orthorhombic BaMgAu<sub>2</sub>Zn in F222, F222 ordering by BEEF-vdW (remark: doubtful: it includes the strain energy of another functional's geometry) => ΔE<sub>f</sub> -0.56 eV per atom
VPtSe4 in C2/m, monoclinic, constrained to the MnPtSe4 lattice by r2SCAN+rVV10 => magnetic moment 0.22 μB/atom
hexagonal IrCu<sub>11</sub> in P-62m, using the IrCo<sub>11</sub> cell parameters by DFT (r2SCAN) => mean nearest-neighbour distance 2.467 Å, average of the 12 shortest interatomic distances from the Cu site 2.496 Å
K2NiF4-type Rb<sub>2</sub>ZnF<sub>4</sub> in I4/mmm by SG4 => atomic volume 17.0 A^3/atom
orthorhombic Cs<sub>4</sub>F<sub>3</sub>Br in Pmmm by DFT (LDA) (remark: doubtful: it includes the strain energy of another functional's geometry) => ΔE<sub>f</sub> -2.52 eV per atom
orthorhombic Hf<sub>4</sub>TiAl<sub>3</sub> in Fmmm by DFT (r2SCAN) => atomic volume 18.9 A^3/atom
cubic Pt<sub>7</sub>Pd in Fm-3m, (001) in-plane biaxial strain of +0.75% by GFN1-xTB (tight binding) => E<sub>strain</sub> 0.291 meV atom⁻¹, ⟨σ<sub>∥</sub>⟩ (tension positive) 0.348 GPa
Sn4HfZr3S12 in Pm by hybrid DFT (HSE06) => calculated minimum direct energy gap 1.736 eV
thoreaulite (Ta<sub>2</sub>SnO<sub>6</sub>), (010) in-plane biaxial strain of -1.5% by DFT (PBEsol) (remark: doubtful) => electron band mass 1.42 m_e
Ba3Mn2FeO9 in P3m1, -1.5% biaxial strain in the (0001) plane by DFT (PBEsol) => density of states within about 0.4 eV of the Fermi energy 0.390 states/eV per atom, spin polarization P close to the Fermi level 34.27 %, maximum spin magnetic moment on a single atom 2.891 μ_B, E<sub>strain</sub> 6.097 meV atom⁻¹, ⟨σ<sub>∥</sub>⟩ (tension positive) -5.498 GPa
tetragonal ordered Cd<sub>0.5</sub>Mg<sub>0.5</sub>O in I-42d by DFT (r2SCAN) => ΔE<sub>f</sub> -2.04 eV per atom
tetragonal Zr<sub>2</sub>ZnAl in P4/mmm by DFT (LDA) => lowest optical phonon frequency at Γ (imaginary shown as negative) 130.2 1/cm
trigonal Na<sub>3</sub>ClBr<sub>2</sub> in P-3m1 by DFT (LDA) => lowest optical phonon frequency at Γ (imaginary shown as negative) 68.36 1/cm
monoclinic TaSb<sub>2</sub>BiO<sub>10</sub> in Cm, at 8 GPa by HSE06@PBE => calculated E<sub>g</sub> 2.26 eV
trigonal Zr<sub>3</sub>STe<sub>5</sub> in P3m1 by rev-vdW-DF2 => crystallographic density D<sub>x</sub> 6.088 g/cm³, mean nearest-neighbour distance 2.829 Å, cell length a 3.880 Å, c 19.75 Å, mean first-shell distance ⟨R⟩ for the Zr site 2.833 Å
tetragonal ZrGe<sub>5</sub>N<sub>8</sub> in I-4 by revTPSS => calculated minimum direct energy gap 1.438 eV
monoclinic CsRbK<sub>4</sub>Br<sub>6</sub> in C2/m by PET-OMat-S (machine-learned potential) => atomic volume 40.7 A^3/atom
tetragonal CsCu<sub>2</sub>P in I4<sub>1</sub>/amd, at 1 GPa by DFT (PBEsol) => electron band mass 0.39 m_e
rhombohedral HfTaC<sub>2</sub> in R-3m, (10-10) in-plane biaxial strain of -2% by PET-OMat-S (machine-learned potential) => atomic volume 11.5 A^3/atom
massicot (PbO), (100) in-plane biaxial strain of +2.4% by r2SCAN+rVV10 (remark: doubtful) => reciprocal of the direction-averaged inverse hole effective mass 2.153 m_e
orthorhombic Ag<sub>3</sub>CuRu<sub>2</sub> in Amm2 by PBEsol+DMFT => largest long-lived d-shell local moment in the paramagnetic state 0.882 μ_B, largest instantaneous d-electron local moment 1.744 μ_B, m*/m<sub>band</sub> 1.817
orthorhombic RuCo<sub>4</sub>Ir<sub>3</sub> in Pmmm by DFT (r2SCAN) => calculated E<sub>g</sub> 0.00 eV
Na3CrBr6 in P-31c, on the lattice of Na3CrCl6 by PBE0 => maximum spin magnetic moment on a single atom 3.022 μ_B
tetragonal Sr<sub>2</sub>FeO<sub>3</sub>Cl in P4/nmm by r2SCAN+D3(BJ) => atomic volume 15.7 A^3/atom [experiment: volume 15.72 Å³/atom (diffraction)]